## B2 CoAl in Pm$\bar{3}$m, no. 221, under biaxial strain of -1% in the (001) plane
LDA results
remark: without LO-TO splitting
top zone-centre optical mode: 358 cm⁻¹

## GaAlO3 in R3c
PBE results
remark: without LO-TO splitting
top zone-centre optical mode: 684 cm⁻¹

## wurtzite MgO in P6$_{3}$mc, no. 186, in the unit cell of ZnO
PET-OMAD-S (machine-learned potential) results
remark: without LO-TO splitting
top zone-centre optical mode: 525 cm⁻¹
experimental value: unstrained MgO (rocksalt, Fm-3m): highest zone-centre phonon = 401 cm⁻¹ (powder, IR absorption)

## niobium sulfide NbS$_{2}$, freestanding sheet
revPBE results
remark: without LO-TO splitting
top zone-centre optical mode: 373 cm⁻¹